Computed values

With PBE, we obtain for CuSe [P42/mmc] an enthalpy of formation of -0.11 eV per atom. When CuSe (P63/mmc) is measured, the formation enthalpy is -39.6 kJ/mol, or -0.205 eV per atom (at 298 K, by calorimetry).
Calculations on NaLaIrO4 [I4mm] with rSCAN (remark: doubtful: it includes the strain energy of another functional's geometry) yield an enthalpy of formation of -2.06 eV per atom.
Calculations on Hf2S3Se [P3m1] with PBE+D3(BJ) yield an enthalpy of formation of -1.60 eV per atom.
Calculations on TaSnS3Se [P3m1] with PBE+rVV10L (remark: doubtful: it includes the strain energy of another functional's geometry) yield an enthalpy of formation of -0.67 eV per atom.
Calculations on CuAuO2 [R-3m] with SevenNet-l3i5 (machine-learned potential) yield an enthalpy of formation of -0.05 eV per atom.
With PET-OMat-S (machine-learned potential), we obtain for PdNi3Si4 [Pm] an enthalpy of formation of -0.47 eV per atom.
With PBE, we obtain for TaIrCoAl [P4mm] an enthalpy of formation of -0.60 eV per atom.
With PBE, we obtain for La2NiIn8 [P4/mmm] an enthalpy of formation of -0.40 eV per atom.
With LDA, we obtain for WReSSe3 [P3m1] an enthalpy of formation of -0.44 eV per atom.
Calculations on Ba3ZrSn2O9 [P4/mmm] with MACE-MPA-0 (machine-learned potential) yield an enthalpy of formation of -2.68 eV per atom.
Calculations on WReS3Se [P3m1] with PBE+D3(BJ) yield an enthalpy of formation of -0.55 eV per atom.
With LDA, we obtain for YSc2P3 [P4/mmm] an enthalpy of formation of -1.59 eV per atom.
With PBE+D3(BJ), we obtain for SnMoS2Se2 [P3m1] an enthalpy of formation of -0.41 eV per atom.
With r²SCAN, we obtain for NbZrO4 [P-4m2] (remark: doubtful: it includes the strain energy of another functional's geometry) an enthalpy of formation of -3.10 eV per atom.
With PET-OMat-S (machine-learned potential), we obtain for TaWS4 [P-6m2] (remark: doubtful: it includes the strain energy of another functional's geometry) an enthalpy of formation of -0.91 eV per atom.
With LDA, we obtain for Pt3NiGeSi3 [Pm] (remark: doubtful: it includes the strain energy of another functional's geometry) an enthalpy of formation of -0.62 eV per atom.
With PBEsol, we obtain for MgAl2ZrO6 [Pmma] (Pmma site ordering, fraction of unlike pairs = 33%) an enthalpy of formation of -3.07 eV per atom.
With PBEsol, we obtain for Ga5Sb4Bi [I-4m2] (remark: doubtful: it includes the strain energy of another functional's geometry) an enthalpy of formation of -0.07 eV per atom.
With PET-OMat-S (machine-learned potential), we obtain for CdGeNBi [P3m1] an enthalpy of formation of 0.35 eV per atom.
With PBE+D3(BJ), we obtain for TlI3 [I4/mmm] an enthalpy of formation of -0.55 eV per atom.
With PBEsol, we obtain for Pt4Ni4Ge3Si5 [Pm] an enthalpy of formation of -0.58 eV per atom.
With PBEsol, we obtain for NaYF4 [R-3m] an enthalpy of formation of -3.68 eV per atom. Experiment gives NaYF4 (alloy, P-6) a formation enthalpy of -2311 kJ/mol, or -3.992 eV/atom (298 K, oxide melt solution calorimetry).
With PBEsol, we obtain for ordered Sn0.5Si0.5O2 [P-3m1] an enthalpy of formation of -1.87 eV per atom.
With PET-OMat-S (machine-learned potential), we obtain for InGa2Sb3 [Imm2] an enthalpy of formation of -0.12 eV per atom.
With PET-OMAD-S (machine-learned potential), we obtain for YScGaN3 [P3m1] an enthalpy of formation of -1.31 eV per atom.
Calculations on InGaNSb [Pmm2] with PBE yield an enthalpy of formation of 0.13 eV per atom.
With PBE+D3, we obtain for ZnSiO3 [Cm] (remark: doubtful: it includes the strain energy of another functional's geometry) an enthalpy of formation of -2.01 eV per atom. Measurements on ZnSiO3 (phase not stated) find a formation enthalpy of -1260 kJ/mol (298 K).
With PBEsol, we obtain for Al2ScInN4 [P2/m] an enthalpy of formation of -1.08 eV per atom.
Calculations on ordered Cd0.5Zn0.5S [P3m1] with PBE yield an enthalpy of formation of -0.69 eV per atom.
With PBEsol, we obtain for Sr2PH [P3m1] an enthalpy of formation of -0.79 eV per atom.
Calculations on NiFe [P-6m2] with MACE-MPA-0 (machine-learned potential) yield an enthalpy of formation of 0.02 eV per atom.
With PBE+D3(BJ), we obtain for Sb2Sr2ZnFe2O8 [I4/mmm] an enthalpy of formation of -1.56 eV per atom.